{"formula": "LaNi₂Al₃", "sg": "P6/mmm", "xc": "DFT-r2SCAN", "volume [Å³ per atom]": 17, "measured": "LaNi2Al3 (Cmcm): volume = 17.06 Å³/atom (diffraction)"}
{"formula": "Y₃Ni₃Ga₈ (100) surface", "sg": "Immm", "case": "nonmagnetic calculation", "xc": "DFT-r2SCAN", "work function [eV]": 4.1}